* Sb2Te3 (R-3m): HSE06+D3 computed energy gap 0.20 eV; vs measured: band gap = 0.28 eV
* MgCd2P2 (P-3m1): HSE06 with spin-orbit coupling computed energy gap 0.95 eV
* RbIrTaO6 (Imm2): hybrid DFT (HSE06) computed energy gap 1.39 eV
* CaGeO3 (I41/a): hybrid DFT (HSE06) computed energy gap 4.58 eV
* copper titanium oxide CuTiO3 (P-1): HSEsol computed energy gap 3.29 eV
* sodium manganese oxide Na2MnO2 (Immm): DFT (r2SCAN) computed energy gap 1.38 eV
* tantalum niobium nitride TaNbN3 (R-3): DFT (r2SCAN) computed energy gap 0.00 eV
* lanthanum gold bismuth antimonide La3Au3BiSb3 (R3m): hybrid DFT (HSE06) computed energy gap 0.00 eV
* Mn2Si13C11N4 (Cmc21): hybrid DFT (HSE06) computed energy gap 3.31 eV
* thallium rhenium technetium sulfide Tl2ReTcS4 (P1): G0W0 with spin-orbit coupling computed energy gap 1.56 eV
* In2Ge3SiS2 (P3m1): r²SCAN+rVV10 computed energy gap 0.80 eV
* HgIn2Te4 (R3): hybrid DFT (HSE06) computed energy gap 1.54 eV; vs measured: HgIn2Te4 (defect chalcopyrite (uncertain), I-4): band gap = 0.86 eV (298 K)
* Al2WSiON4 (P3m1): hybrid DFT (HSE06) computed energy gap 1.02 eV
* lithium silver tantalum telluride Li2AgTaTe4 (P-42m): DFT (r2SCAN) computed energy gap 1.34 eV
* lithium titanium sulfide Li4Ti3S8 (R-3m): hybrid DFT (HSE06) computed energy gap 0.82 eV
* ZnBe4Te4S (R3m): hybrid DFT (HSE06) computed energy gap 2.42 eV